Calculated properties

compound & space group & system & lab value & functional & remark & result \\
\hline
Ag2GeS3 & Cmc21 & -2.4% uniaxial strain along [010] & unstrained Ag2GeS3 (Cmc21): band gap 1.98 eV (optical absorption edge) & HSE06 & - & calculated bandgap 1.8 eV \\
TaCo & Pm-3m & -1% biaxial strain in the (001) plane & - & r2SCAN & not the ground state & DOS near E$_{F}$ (about ±0.2 eV) 0.313 states/eV per atom; mean magnitude of the group velocity on the Fermi surface 4.727 10⁵ m/s; spin polarisation of the electronic states near the Fermi level 38.19 %; largest on-site spin moment 1.671 μB; orbital magnetic moment of the most magnetic element 0.095 μB; strain-induced change in total energy 2.958 meV atom⁻¹ \\
monoclinic ZrNbCu$_{2}$Sn$_{4}$ & Cm & - & - & PBEsol & - & volume 19 Å³ per atom \\
monoclinic FeMoSe$_{4}$ & P2/c & - & - & PET-OMat-S (machine-learned potential) & - & shear modulus (VRH average) 63.44 GPa; VRH-averaged elastic modulus E 156.2 GPa; Poisson's ratio (Voigt–Reuss–Hill average) 0.231; longitudinal wave velocity of the polycrystalline aggregate 5.096 km s⁻¹; shear sound speed (polycrystalline) 3.015 km s⁻¹; elastic Debye temperature θ$_{D}$ 375.6 K \\
monoclinic NbMoCr$_{3}$C$_{2}$ & Cm & +1% [001] uniaxial strain & - & HSE06 & doubtful: the average over energy may be far from the value at the Fermi level itself, and can even change the other way & DOS near E$_{F}$ (about ±0.2 eV) 0.400 states/eV per atom \\
tetragonal MgTaRh$_{2}$ & P4/mmm & - & - & RPA@r2SCAN & doubtful: it includes the strain energy of another functional's geometry & formation enthalpy -0.5 eV/atom \\
orthorhombic Mn$_{5}$Co$_{6}$In & Cmmm & - & - & r2SCAN & - & magnetization M 1.7 Bohr magnetons per atom \\
tetragonal SnGe$_{3}$Pb$_{6}$ & I$\bar{4}$m2 & -3% (001) biaxial strain & - & PET-MAD-S 1.6 (machine-learned potential) & - & volume 34 Å³ per atom \\